C6H14N8O10S (C2/c): calculated and measured properties

Volume
- calculated, r2SCAN+rVV10: 8.68 Å³/atom
- experiment: 9.13 Å³/atom (150 K, diffraction)